Computed values

phenakite (beryllium silicate); r²SCANh; formation energy -3.04 eV per atom; vs experiment: formation enthalpy = -2145.6 kJ/mol (298 K)
rutile osmium dioxide; r²SCAN0; formation energy -1.09 eV per atom; vs experiment: formation enthalpy = -1.02 eV/atom (298 K)
Ba<sub>2</sub>YGaTe<sub>5</sub> (Cmc2<sub>1</sub>, orthorhombic); r²SCAN0; formation energy -1.68 eV per atom
1T-HfTe2 (P-3m1); HSE06+D3; formation energy -0.99 eV per atom
B19 TiPt (Pmma); AM05; formation energy -0.93 eV per atom
niter (potassium nitrate); r²SCAN+rVV10; formation energy -1.11 eV per atom; vs experiment: formation enthalpy = -492.5 kJ/mol (298 K)
C15 YIr<sub>2</sub> (Fd-3m, cubic); PET-OMat (a learned potential that was trained on PBE), at its own relaxed structure and not DFT's; formation energy -0.82 eV per atom; vs experiment: formation enthalpy = -178 kJ/mol (give or take 0.029, by direct-synthesis calorimetry)
rock-salt ThC (Fm-3m); r²SCAN+D4; formation energy -0.42 eV per atom; vs experiment: formation enthalpy = -125.6 kJ/mol (298 K)
Al2W3O12 (Pbcn); B3LYP; formation energy -2.69 eV per atom
MoB-type tungsten monoboride; BLYP; formation energy -0.20 eV per atom; vs experiment: formation enthalpy = -71.1 kJ/mol (tetragonal, 298 K)
cubic pyrochlore Cd<sub>2</sub>Re<sub>2</sub>O<sub>7</sub>; HSE06, corrected for spin-orbit coupling; formation energy -1.33 eV per atom
mixed-valence perovskite CsAuI<sub>3</sub>; LDA; formation energy -0.71 eV per atom
BaTiSi<sub>3</sub>O<sub>9</sub> (P-6c2, hexagonal); r²SCAN+D3; formation energy -3.23 eV per atom
Ni2HfGa (Fm-3m); PBE; formation energy -0.55 eV per atom
GdPt (Pnma); AM05; formation energy -1.15 eV per atom; vs experiment: formation enthalpy = -218.6 kJ/mol (powder, direct synthesis calorimetry)
zinc-blende gallium phosphide; MS2; formation energy -0.42 eV per atom; vs experiment: formation enthalpy = -24 kcal/mol (298 K)